Calculated properties

| Formula | Space group | Case | Method | Remark | Result | observed |
|---|---|---|---|---|---|---|
| cobalt digermanide | No. 225 | - | r²SCAN | - | formation enthalpy -0.02 eV atom⁻¹ | - |
| AgIn5Se8 | P-42m | - | HSE | - | calculated electronic band gap 1.22 eV | band gap 1.1 eV (polycrystal, UV-vis absorption edge) |
| intermetallic TiMo₂Ru | No. 216 | pressure: 9 GPa | r²SCAN | without LO-TO splitting | highest phonon wavenumber at q = 0 (without LO–TO splitting) 265 cm^-1 | - |
| ordered Mg₀.₅Cd₀.₅Sc | No. 225 | in the unit cell of MgSc₂In | LDA | - | density of states N(E) averaged over approximately EF ± 0.2 eV 1.139 states/eV per atom; Fermi-surface average of vF 2.205 10⁵ m/s | - |
| CrAsSiO | No. 129 | - | HSE | - | net magnetization 0.00 Bohr magnetons per atom | - |
| ZrGa2Ge | P4/mmm | - | GGA-PBEsol | doubtful | Fermi-surface average of vF 6.829 10⁵ m/s; ρλ along the c-axis 11.06 10⁻¹⁶ Ω m² | - |
| cobalt disilicide | No. 140 | pressure: 3 GPa | GGA-PBEsol | - | volume per atom 11.6 Å^3/atom | CoSi2 (Fm-3m) at ambient pressure: volume 12.87 Å³/atom (diffraction) |
| calcium tin oxide | No. 161 | - | HSE | - | calculated electronic band gap 4.01 eV | CaSnO3 (Pnma): optical gap 4.44 eV (at an unstated temperature) |
| hafnium zirconium tin carbide (HfZrSnC) | No. 164 | - | r²SCAN | - | volume per atom 17.7 Å^3/atom | - |
| intermetallic Mn₂Au₃Cu | No. 123 | - | BEEF-vdW | - | calculated electronic band gap 0.00 eV | - |
| La₂SrS₂F₄ | No. 139 | +1% equibiaxial strain in (001) | PET-MAD-S 1.6 (machine-learned potential) | without LO-TO splitting | highest phonon wavenumber at q = 0 (without LO–TO splitting) 370 cm^-1 | - |
| Pb₄MgTe₂S₂Se | No. 12 | - | GGA-PBEsol | - | me* 0.19 m0 | - |
| Ca3PbS4 | P4/mmm | at 4 GPa | HSE | - | calculated electronic band gap 1.59 eV | - |
| Rb3Br2Cl | Cmcm | - | r²SCAN | - | directional harmonic mean hole mass ⟨1/mh*⟩⁻¹ 1.820 m0 | - |
| RbTaF6 | Fm-3m | +1% uniaxial strain along [111] | r²SCAN | - | volume per atom 26.3 Å^3/atom | - |
| MnIn | P6/mmm | +2% uniaxial strain along [11-20] | HSE12 | - | calculated electronic band gap 0.00 eV | - |
| scandium titanium phosphide (ScTiP₂) | No. 166 | pressure: 10 GPa | HSE | - | wavenumber of the lowest-lying optical phonon at the Brillouin zone centre (negative if imaginary) 235.6 cm^-1 | - |
| lanthanum lead oxide (LaPbO) | No. 129 | - | r²SCAN | doubtful | density of states N(E) averaged over approximately EF ± 0.4 eV 0.280 states/eV per atom | - |
| SnSi7C2Ge6 | Imm2 | - | LDA | - | calculated electronic band gap 0.00 eV | - |
| sodium lutetium ruthenium hydride (NaLuRuH₆) | No. 216 | - | PET-OMAD-S (machine-learned potential) | without LO-TO splitting | highest phonon wavenumber at q = 0 (without LO–TO splitting) 1861 cm^-1 | - |
| intermetallic Ru₄NiPdAl₄ | No. 38 | uniaxial strain ∥ [001]: -1.5% | MACE-MPA-0 (machine-learned potential) | without LO-TO splitting | highest phonon wavenumber at q = 0 (without LO–TO splitting) 309 cm^-1 | - |
| magnesium zinc indium oxide (MgZn₂In₂O₆) | No. 160 | -2% equibiaxial strain in (112̄0) | r²SCAN | - | volume per atom 12.5 Å^3/atom | - |
| intermetallic ZrAuCu₂ | No. 25 | - | EAM (force field) | doubtful: it relaxed to a cell whose proportions differ from the given one's by over 8% | VRH shear modulus G 28.52 GPa; isotropic Young's modulus in the Voigt–Reuss–Hill (VRH) scheme 79.39 GPa; Hill-averaged Poisson ratio 0.392; longitudinal acoustic velocity (polycrystalline average) 3.833 km/s; transverse sound velocity vt of the polycrystalline aggregate 1.617 km/s; θD from the mean sound velocity 216.9 K | - |
| Sn3Pt2S8Se2 | P3m1 | - | r2SCAN+D3(BJ) | - | calculated lowest direct band-gap energy E_dir 1.616 eV | - |
| intermetallic V₂In | No. 139 | -2% equibiaxial strain in (001) | r²SCAN | - | density of states N(E) averaged over approximately EF ± 0.2 eV 0.605 states/eV per atom; Fermi-surface average of vF 3.975 10⁵ m/s; energy relative to the unstrained structure 11.71 meV per atom; half-trace of the in-plane stress tensor (compression negative) -6.010 GPa | - |
| Be3ZnSeTe3 | Pm | +1% biaxial strain in the (100) plane | GFN1-xTB (tight binding) | without LO-TO splitting | highest phonon wavenumber at q = 0 (without LO–TO splitting) 651 cm^-1 | - |
| lithium zirconium selenide (LiZrSe₂) | No. 164 | - | r²SCAN | - | volume per atom 20.2 Å^3/atom | - |
| tungsten titanium silicide (WTiSi₂) | No. 11 | - | HSE12s | - | volume per atom 14.2 Å^3/atom | - |
| Zn2Cd2Se3Te | Pm | - | SG4 | - | VRH shear modulus G 17.51 GPa; isotropic Young's modulus in the Voigt–Reuss–Hill (VRH) scheme 47.20 GPa; Hill-averaged Poisson ratio 0.348; longitudinal acoustic velocity (polycrystalline average) 3.651 km/s; transverse sound velocity vt of the polycrystalline aggregate 1.764 km/s | - |
| ordered GaP₀.₆Sb₀.₄ | No. 160 | - | HSE | - | calculated electronic band gap 0.27 eV | - |
| dimolybdenum nitride | No. 166 | - | SOGGA | - | formation enthalpy -0.41 eV atom⁻¹ | Mo2N (phase not stated): formation enthalpy -19.5 kcal/mol, or -0.282 eV/atom (298.15 K, combustion calorimetry) |
| half-Heusler SnRhTa | - | +3% equibiaxial strain in (001) | r²SCAN | - | energy relative to the unstrained structure 28.29 meV per atom; half-trace of the in-plane stress tensor (compression negative) 7.649 GPa | - |